- tetragonal Cd5OS4 (I-4m2): PBEsol (remark: doubtful) ε_s 12.1
- hexagonal hafnium cobalt germanide Hf2Co3Ge (P63/mmc): r2SCAN (remark: doubtful: it includes the strain energy of another functional's geometry) ΔE_f -0.43 eV/atom
- monoclinic SiF4 (C2/c): rVV10 theoretical bandgap 7.46 eV
- orthorhombic Ag2ZnSnS2Te2 (Ama2): r2SCAN (remark: doubtful: it includes the strain energy of another functional's geometry) relative energy E_rel (reference: Fmm2 ordering) 62.14 meV/atom
- rhombohedral ordered AlP0.75As0.25 (R3m): PBEsol theoretical smallest direct gap 2.126 eV
- hexagonal zirconium scandium aluminum nitride Zr12ScAl5N6 (P-62m): PET-OMat-S (machine-learned potential) (remark: without LO-TO splitting) top zone-centre optical mode 510 cm⁻¹
- monoclinic Sn2Cd3STe4 (C2/m): PBEsol ΔE_f -0.30 eV/atom
- Pt2Si3 (P-3m1), on the lattice of Pt2Al3: LDA theoretical bandgap 0.00 eV
- TiCoAl2 (P4/mmm): HSE06 (remark: doubtful: it includes the strain energy of another functional's geometry) ΔE_f -0.44 eV/atom
- hexagonal intermetallic V5Ni (P63/mmc), +3.6% shear strain between [1-100] and [0001]: MEAM (force field) E_strained − E_unstrained 0.732 meV/atom, shearing stress 0.495 GPa
- cubic calcium hydride CaH2 (Fm-3m), -1% biaxial strain in the (001) plane: r2SCAN theoretical bandgap 0.50 eV
- cubic rhodium cobalt carbide RhCo3C (Pm-3m): r²SCAN+SOC average DOS within approximately ±0.2 eV of the Fermi level 0.834 states/eV per atom, largest atomic spin magnetic moment 1.773 μB, magnitude of the largest atomic orbital magnetic moment 0.105 μB
- Ge2MnSe4 (C2/m), spins 120° spiral: HSE06 largest atomic spin magnetic moment 3.926 μB
- hexagonal Mn6Ge2P (P-62m), no spin: PBEsol E − E_FM (FM-initialized reference) 199.6 meV per Mn atom
- LaCoO3 (P4/mbm): r2SCAN (remark: doubtful: the run may have ended in a false, metastable or unconverged electronic or spin state) average DOS within approximately ±0.2 eV of the Fermi level 0.621 states/eV per atom, DOS spin polarization near E_F -72.45 %
- monoclinic Zn2Si2Bi3Sb (C2): HSE06 (remark: doubtful: it includes the strain energy of another functional's geometry) ΔE_f 0.13 eV/atom
- Ta8Co (I4/mmm): EAM (force field) VRH shear modulus G 56.89 GPa, Young's modulus (Voigt–Reuss–Hill average) 154.0 GPa, elastic constant C11 207.1 GPa, elastic constant C12 154.8 GPa, elastic constant C13 153.8 GPa, elastic constant C33 241.0 GPa
- tetragonal intermetallic LaIr2Sn2 (I4/mmm), on the lattice of LaIr2Ga2: HSE06 elastic constant C33 415.4 GPa, elastic constant C44 83.16 GPa, ν (Hill average) 0.355, v_L (polycrystal) 5.197 km s⁻¹, transverse elastic wave velocity in the polycrystal 2.462 km s⁻¹, Debye temperature Θ_D from the average sound velocity 310.1 K
- trigonal intermetallic Co2Pt7 (P-31m): r²SCAN+rVV10 magnetic moment per atom 0.72 Bohr magnetons per atom
- monoclinic C10H8BrN3O2 (P21/m), +2% biaxial strain in the (001) plane: TPSSh theoretical bandgap 3.22 eV
- eta-AuSn4 (Ccce): LDA ΔE_f -0.13 eV/atom; vs measured: AuSn4 (Aea2): formation enthalpy -39.5 kJ/mol (solution calorimetry)
- HgZn4Te5 (R3m), +2% uniaxial strain along [0001]: TASK theoretical bandgap 1.28 eV
- Fe2Co3Ge (C2/m): r2SCAN average DOS within approximately ±0.2 eV of the Fermi level 0.541 states/eV per atom, DOS spin polarization near E_F -42.91 %, largest atomic spin magnetic moment 2.801 μB
- hexagonal AlNbCN (P-6m2): PBEsol volume 9.9 Å³/atom